Calculated properties

triclinic Ba$_{2}$V$_{2}$O$_{7}$ (barium pyrovanadate) in P-1, no. 2; an optimally tuned hybrid with spin-orbit coupling; theoretical energy band gap: 6.04 eV [observed: band gap 3.09 eV (powder, UV-visible absorption edge)]
hexagonal Zr$_{5}$Sn$_{3}$ in P6$_{3}$/mcm, no. 193; r2SCAN meta-GGA; ρ$_{calc}$: 7.40 g cm⁻³; formation energy with respect to competing phases: -29 meV atom⁻¹; cohesive energy: 5.41 eV/atom; electronic density of states at the Fermi level N(E$_{F}$): 0.49 per eV per atom
tetragonal HgZnGe$_{2}$As$_{4}$ in I-4, no. 82; HSE06+D3; theoretical smallest direct band-gap energy E$_{g}$,dir: 0.64 eV; theoretical E$_{g}$^SOC: 0.52 eV; ρ$_{calc}$: 6.41 g cm⁻³; formation energy with respect to competing phases: 24 meV atom⁻¹
tetragonal Cd$_{2}$AsI in I-42d, no. 122, temperature: 300; Boltzmann equation in PET-MAD, on a structure that the potential relaxed and DFT didn't; relative coherence contribution to the lattice thermal conductivity at 300 K (BTE, machine-learned potential): 23.00 %; τ$_{4ph}$⁻¹/τ$_{tot}$⁻¹ for heat-carrying phonons at T = 300 K (machine-learned potential, Boltzmann equation): 33.0 %; phonon mean free path at 50% cumulative lattice thermal conductivity at 300 K (BTE, machine-learning potential): 15.0 nm; κ$_{ph}$(300 K) along a from Boltzmann transport with a machine-learned force field: 0.53 W/(m K); BTE-calculated LTC along the b axis at 300 K using a machine-learning force field (MLFF): 0.53 W/(m K); lattice thermal conductivity κ$_{L}$ in the c direction at 300 K from the phonon BTE with a machine learning interatomic potential: 0.56 W/(m K)
ilmenite-type ZnTiO3 in R-3; r2SCAN meta-GGA; cell volume per atom: 10.3 Å³ per atom
monoclinic MgSb$_{2}$Se$_{4}$ in C2/m, no. 12, temperature: 300; Boltzmann equation in r2SCAN+rVV10; r2SCAN BTE lattice thermal conductivity at 300 K, averaged over x, y and z: 1.60 W/(m K); lattice thermal conductivity along the least conductive direction at 300 K (dispersion-corrected r2SCAN): 0.57 W/(m K); ratio of the largest to the smallest principal lattice thermal conductivity at 300 K in r2SCAN with van der Waals interactions: 5.2; mean phonon Γ/ω (r2SCAN+vdW, 300 K): 3.3 %; ratio of coherence conductivity κ$_{c}$ to total lattice thermal conductivity κ$_{L}$ at 300 K (BTE with the r2SCAN functional): 10.73 %
cubic Bi$_{12}$RuO$_{20}$ (211) surface in I23, no. 197; r2SCAN meta-GGA (remark: perhaps lowered by a distortion); γ$_{surf}$: 0.49 J/m^2
NaCl-type PaAs; r2SCAN, from the optical spectrum; free-carrier plasma energy: 2.61 eV
HfZr3 in P63/mmc; r2SCAN meta-GGA; ρ$_{calc}$: 8.10 g cm⁻³; formation energy with respect to competing phases: 34 meV atom⁻¹; electronic density of states at the Fermi level N(E$_{F}$): 0.70 per eV per atom
tetragonal Ga$_{4}$SnSb$_{2}$Te in I-42m, no. 121; HSE06 hybrid DFT; theoretical energy band gap: 0.68 eV
Ca3SnTe4 in Pm-3m; r2SCAN+rVV10; total magnetic moment per atom: 0.00 μB/atom
Ba5Pd2Au5 in C2/m; r2SCAN meta-GGA; width of the photon-energy range with indefinite permittivity: 0.00 eV; chroma C*: 4; lightness L*: 69; CIELAB a*: 2; colour coordinate b*: 3; lowest principal plasma energy: 2.33 eV
monoclinic Li$_{4}$Ni$_{3}$Ti$_{3}$Nb$_{2}$O$_{16}$ in Cm, no. 8; r2SCAN+U; B$_{0}$: 137 GPa
Ba9In3O2 in P-3m1; Meep, on r2SCAN; wire grid polarizer contrast ratio at 193 nm: -1.4 dB; wire-grid transmittance T at λ = 193 nm: 11 %
cubic Y$_{3}$AlN in Pm-3m, no. 221; r2SCAN meta-GGA; ρ$_{calc}$: 4.71 g cm⁻³; cohesive energy: 5.21 eV/atom; electronic density of states at the Fermi level N(E$_{F}$): 0.40 per eV per atom
CaAu4Si2 in Cmmm; r2SCAN, from the Fermi surface; average unscreened plasma frequency: 6.05 eV
orthorhombic Mn$_{6}$Co$_{5}$Ge in Cmmm, no. 65; r2SCAN meta-GGA; ρ$_{calc}$: 7.96 g cm⁻³; formation energy with respect to competing phases: 43 meV atom⁻¹; cohesive energy: 4.10 eV/atom; electronic density of states at the Fermi level N(E$_{F}$): 0.56 per eV per atom
telluronevskite (Bi3TeSe2) in P-3m1, temperature: 300; r2SCAN+rVV10 (remark: without scattering by electrons; metallic, and in good metals electrons carry most of the heat; the lattice part leaves out scattering by electrons, so may be too high); largest principal value of the r2SCAN BTE lattice thermal conductivity tensor at 300 K: 1.70 W/(m K); isotopically pure average lattice thermal conductivity at 300 K (r2SCAN, BTE): 1.25 W/(m K)
hexagonal DyCuGe in P6$_{3}$mc, no. 186; r2SCAN, with independent particles; Im(ñ) of the film at 193 nm: 2.21; refractive index n of the film at 193 nm: 1.49
orthorhombic Na$_{13}$Cd$_{3}$ (100) surface in Amm2, no. 38; r2SCAN+rVV10; γ$_{surf}$: 0.30 J/m^2
cubic ScTaRu$_{2}$ in Fm-3m, no. 225; r2SCAN meta-GGA; formation enthalpy: -0.68 eV/atom
Al2SnTe in I-42d; r2SCAN meta-GGA; r2SCAN phonon thermal conductivity in the a direction at 300 K from Boltzmann transport theory: 19.31 W/(m K); b-axis lattice thermal conductivity at 300 K from the Boltzmann transport equation with r2SCAN: 19.31 W/(m K); c-axis phonon thermal conductivity κ$_{ph}$ at T = 300 K (Boltzmann transport equation, r²SCAN meta-GGA): 16.68 W/(m K); phonon mean free path at 50% cumulative lattice thermal conductivity at 300 K (BTE, r2SCAN): 254.7 nm; isotopically pure average lattice thermal conductivity at 300 K (r2SCAN, BTE): 19.61 W/(m K); r2SCAN BTE 4ph share of heat-carrying phonon scattering at T = 300 K: 13.1 %
tetragonal TbScTe in P4/nmm, no. 129; r2SCAN+rVV10; formation enthalpy: -1.07 eV/atom
B1 zirconium nitride; r2SCAN meta-GGA; total magnetic moment per atom: 0.00 μB/atom